Calculations on PdRuSi in P-62m with GGA-PBEsol yield a ΔE<sub>f</sub> of -0.4 eV atom⁻¹.
With LDA, we obtain for TaVN2 in P-6 a D(E) averaged from about 0.4 eV below to about 0.4 eV above E<sub>F</sub> of 0.248 states/eV per atom.
With GGA-PBE, we obtain for Co<sub>3</sub>NiSi<sub>4</sub> in R3, rhombohedral (+1.5% biaxial strain in the (0001) plane) a D(E) averaged from about 0.2 eV below to about 0.2 eV above E<sub>F</sub> of 0.403 states/eV per atom, a strain energy of 5.785 meV per atom and a half-trace of the in-plane stress tensor (compression negative) of 5.635 GPa.
With r²SCAN, we obtain for CuAl<sub>3</sub> in P4/mmm, tetragonal a bulk modulus of 106 GPa.
Calculations on high quartz (SiO<sub>2</sub>) (+1% uniaxial strain along [0001]) with PET-OMAD-S (machine-learned potential) yield a V/N of 14 Å^3/atom. Experimentally, unstrained SiO2 (P6222) has a volume of 13.23 Å³/atom (diffraction).
Calculations on HfNb3Se5O3 in Pmm2 with GGA-PBEsol yield a ΔE<sub>f</sub> of -1.5 eV atom⁻¹.
Calculations on HfTiSe<sub>4</sub> in Cmmm, orthorhombic (+3% uniaxial strain along [100]) with LDA yield a V/N of 24 Å^3/atom.
With HSE06@PBE, we obtain for BaSrPb2O6 in Pmma (Pmma order with 67% unlike pairs) a theoretical band-gap energy of 0.8 eV.
With r²SCAN, we obtain for Ca<sub>3</sub>NdMn<sub>2</sub>O<sub>8</sub> in P4mm, tetragonal (remark: 4f levels left out) a theoretical band gap on the k-point mesh, which may exceed the true gap (0 if below 0.1 eV) of 0.00 eV.
With GGA-PBEsol, we obtain for HfPtSi in F-43m a V/N of 18 Å^3/atom. When HfPtSi (Pnma) is measured, the volume is 15.91 Å³/atom (diffraction).
Calculations on PbSiC<sub>2</sub> in R3m, rhombohedral (on the lattice of SnSiC2) with HSE06@PBE yield a theoretical minimum direct energy gap of 1.948 eV.
With GGA-PBEsol, we obtain for Pt3Pd in Cmmm (+1% uniaxial strain along [100], other dimensions held) a theoretical band-gap energy of 0.0 eV.
With BLYP+D3, we obtain for AuInI<sub>4</sub> in C2/m, monoclinic (at 1 GPa) a V/N of 36 Å^3/atom.
Calculations on β-Ge3N4 in P63/m (+1% biaxial strain in the (0001) plane) with GGA-PBE yield a half-trace of the in-plane stress tensor (compression negative) of 3.791 GPa.
With PET-OMAD-S+D3(BJ) (machine-learned potential), we obtain for a freestanding sheet of WMoSe<sub>3</sub>Te (+0.75% uniaxial strain in its plane, at right angles to a shortest lattice vector) a strain energy of 0.575 meV per atom and a uniaxial membrane stress (negative in compression) of 0.786 N/m.
Calculations on ScAl<sub>2</sub>N<sub>3</sub> in P3m1, trigonal with LDA yield a V/N of 11 Å^3/atom.
With MACE-MPA-0 (machine-learned potential), we obtain for MoN in P6<sub>3</sub>/mmc, hexagonal (+1.6% uniaxial strain along [0001]) a V/N of 10 Å^3/atom. Experiment gives unstrained MoN (P63mc) a volume of 10.01 Å³/atom (diffraction).
With r²SCAN, we obtain for VSn<sub>2</sub>S<sub>6</sub> in P-3m1, trigonal a spin polarization P close to the Fermi level of 94.73 % and a maximum site-projected spin moment of 1.384 μ_B.
With GGA-PBEsol, we obtain for ThZn2 in P6/mmm (+3.6% shear strain between [1-100] and [11-20]) a lowest optical phonon frequency at Γ (imaginary shown as negative) of 110.7 cm⁻¹.
With GGA-PBEsol, we obtain for quaternary Heusler RuFeCoSi a unit cell dimension a of 5.711 angstrom, a ρ<sub>calc</sub> of 8.699 g/cm^3 and a mean nearest-neighbor separation of 2.473 angstrom. Measurements on it find a = 5.77 Å (powder X-ray diffraction).
With GGA-PBEsol, we obtain for ScInN<sub>2</sub> in R-3m, rhombohedral (-1% biaxial strain in the (0001) plane) a strain along the (0001) plane normal of 0.535 %.
Calculations on GaAlAsSb in R3m, rhombohedral (+1% biaxial strain in the (0001) plane) with PET-MAD-S 1.6+D3(BJ) (machine-learned potential) yield a V/N of 26 Å^3/atom.
Calculations on a sheet of CdO with TPSS yield a theoretical band-gap energy of 0.0 eV.
With HSE, we obtain for GeSiN<sub>2</sub>O in Cm, monoclinic (-0.75% biaxial strain in the (100) plane) a theoretical minimum direct energy gap of 5.679 eV.